| Formula | Space group | Case | expt. | Theory | Result |
|---|---|---|---|---|---|
| WMoS$_{3}$Te | Imm2 | neutral molybdenum vacancy (site 1 of 2), 24-site supercell | - | PBE+D3(BJ) | mean outward shift of the defect site's first shell of neighbours 0.016 Å; largest shift of a host atom 0.091 Å |
| Nb$_{4}$P$_{4}$SeS$_{3}$ | C2 | - | - | PET-MAD-S 1.6 (machine-learned potential) | volume 16.6 Å³/atom |
| Fe$_{2}$PtPd | Pmmm | (110) face, film thickness 4.3 Å | - | PBE | net moment 1.72 μB/atom |
| ZnO | - | (10-10) film, about 11 Å thick | - | PBE | lattice constant a 3.281 Å; lattice constant b 5.294 Å; mean distance to the nearest neighbour 1.946 Å; height between the outermost atoms 9.521 Å |
| L12 AgAu$_{3}$ | Pm$\bar{3}$m | - | - | PBE | energy of formation -0.05 eV/atom |
| Ni3Fe | Pmmn | - | Ni3Fe (Pm-3m): volume 11.14 Å³/atom (diffraction) | PBEsol | volume 10.6 Å³/atom |
| hexagonal GaS | - | isolated sheet, number of layers: 4 | GaS (P63/mmc): ionisation energy 6.5 eV | r2SCAN | ionization energy 6.00 eV |
| BaSrF$_{2}$I$_{2}$ | P2$_{1}$/m | (010) face, film thickness 6.8 Å | - | PBEsol | surface energy 0.33 J/m2 |